First-principles data

Th2Ag (space group I4/mcm) | DFT (PBEsol) | volume per atom: 26.8 Å3/atom [expt.: volume = 28.06 Å³/atom (diffraction)]
4H-silicon carbide (space group P63mc), under biaxial strain of +4.5% in the (0001) plane, other dimensions fixed | TASK | calculated Eg^dir: 4.031 eV [expt.: unstrained SiC (3C, F-43m): smallest direct gap = 6.0 eV (298 K)]
Al4PAs3 (space group Cm) | DFT (PBE) | reciprocal of the direction-averaged inverse hole effective mass: 0.254 m₀ | G_Hill: 41.58 GPa | Hill-averaged Young's modulus: 104.4 GPa | Hill-averaged Poisson ratio: 0.255 | hardness (Vickers, empirical estimate): 6.279 GPa
2H-tungsten diselenide, -3.6% axial strain in the [0001] direction | GFN1-xTB (tight binding) | volume per atom: 18.3 Å3/atom [expt.: unstrained WSe2 (P63/mmc): volume = 20.15 Å³/atom (diffraction)]
ZnPbSeTe (space group R3m) | DFT (PBE) (remark: doubtful) | density of states N(E) averaged over approximately EF ± 0.2 eV: 0.095 states/eV per atom
Al2YInN4 (space group P-42m) | DFT (PBEsol) | lowest zone-centre optic mode frequency (negative when imaginary): 134.7 cm-1
Fe3Co5 (space group Amm2) | MEAM (force field) | B0: 205 GPa
ScB3N4 (space group P-6m2) | rVV10 | ΔEf: 0.15 eV/atom
W3Ti2HfN6 (space group P3m1), (0001) in-plane biaxial strain of -1% | vdW-DF | density of states N(E) averaged over approximately EF ± 0.4 eV: 0.369 states/eV per atom
TiZr3O8 (space group C222) | PW91 (remark: doubtful) | reciprocal of the direction-averaged inverse hole effective mass: 2.933 m₀
graphite (C) (space group P63/mmc) | AIREBO (force field) (remark: doubtful: it includes the strain energy of another functional's geometry) | relative energy vs. the R-3m polymorph: -0.43 meV/atom
Co3Cu2Ru (space group P3m1) | MACE-MPA-0 (machine-learned potential) | ΔEf: 0.11 eV/atom
Ti3N2O3 (space group Cmcm) | DFT (PBEsol) | volume per atom: 11.3 Å3/atom
InTaO4 (space group Cmmm), -1% biaxial strain in the (100) plane | PBE0@PBE | calculated Eg: 5.01 eV
ZrHfBa2O6 (space group P4/mmm) | DFT (PBE) | volumetric mass density: 7.091 g/cm^3 | mean nearest-neighbor separation: 2.280 Å | unit cell dimension a: 4.216 Å | lattice parameter c: 8.434 Å | mean distance d_avg of the 12 nearest atoms from the Ba site: 2.982 Å
Ti3ZrHf2N6 (space group Cm), (001) in-plane biaxial strain of -1% | DFT (PBEsol) | unit cell dimension a: 13.37 Å | b: 3.073 Å | lattice parameter c: 6.230 Å | volumetric mass density: 8.996 g/cm^3 | mean nearest-neighbor separation: 2.111 Å | shortest Ti–X distance (X in the first shell): 2.044 Å
SrIn2P2 (space group P63/mmc) | DFT (PBE) | CBM effective mass: 0.07 m₀
AlGa4InAs6 (space group R3) | DFT (PBEsol) | volume per atom: 23.5 Å3/atom
hexagonal lutetium oxide | DFT (PBE) | elastic stiffness coefficient c44: 85.71 GPa
Al2ScInSb4 (space group Pmm2) | r2SCAN meta-GGA (remark: doubtful: it includes the strain energy of another functional's geometry) | ΔEf: -0.31 eV/atom
ZnCd2MgS4 (space group P3m1), P3m1 ordering, 10% unlike pairs | DFT (PBEsol) | volume per atom: 22.7 Å3/atom
HgZnS2 (space group P63mc) | DFT-LDA | elastic stiffness coefficient c33: 133.8 GPa | elastic stiffness coefficient c44: 21.91 GPa | Hill-averaged Poisson ratio: 0.353 | polycrystalline longitudinal sound velocity: 4.051 km s⁻¹ | isotropic aggregate VS: 1.929 km s⁻¹ | Debye temperature from elastic wave velocities: 232.2 K
Ni3CoGe2Si2 (space group P4mm), +1.6% strain along the [001] axis, no transverse cell relaxation | DFT-LDA | density of states N(E) averaged over approximately EF ± 0.2 eV: 0.233 states/eV per atom
magnesium tin nitride (space group P3m1) | DFT (PBE) | B0: 114 GPa